Calculated properties

Within r²SCAN+rVV10, a neutral phosphorus vacancy defect in InP (indium phosphide) (P-rich) is found to have an energy of formation of 3.15 eV.
Within DFT-r2SCAN, the (101) facet of GdRu2Ge2 (gadolinium ruthenium germanide) [I4/mmm] (terminated by half a layer of Gd over Ru) is found to have an electron work function of 3.72 eV.
Within DFT-r2SCAN, the (010) facet of La-Pt-Ag compound La6PtAg5 [Cmmm] (terminated by Ag over Ag and 2 La) is found to have an average surface stress (f_xx + f_yy)/2 (positive in tension) of 1.4 N/m.
Within DFT-HSE06, the (010) surface of CaVO3 [P-1] (ending in O over VO, from the bulk band edges) is found to have a valence band maximum below the vacuum level of 7.42 eV.
The (100) facet of TbCrO4 (terbium chromium oxide) [I4_1/amd] (terminated by O over TbCrO2) was studied in DFT-r2SCAN, where its electron work function equals 5.14 eV.
CeSn3 [Pm-3m] was studied in DFT-r2SCAN, where its ΔH_f equals -0.54 eV per atom. In the lab, it shows a formation enthalpy of -234.4 kJ/mol (powder, direct calorimetry).
The (210) surface of BiIrS [P213] (ending in Ir over Bi2S2) was studied in DFT-r2SCAN, where its out-of-plane displacement of outer iridium atoms (positive away from the slab centre) equals -1.32 angstrom.
Within r²SCAN with HSE06 band edges, indium incorporated on the tin sublattice in thoreaulite (SnTa2O6) (growth conditions most conducive to defect formation) is found to have a charge-state +1 formation energy (E_F at the VB maximum) of 0.14 eV, a charge-state 0 formation energy (E_F at the VB maximum) of 1.06 eV and a charge-state -1 formation energy (E_F at the VB maximum) of 2.46 eV.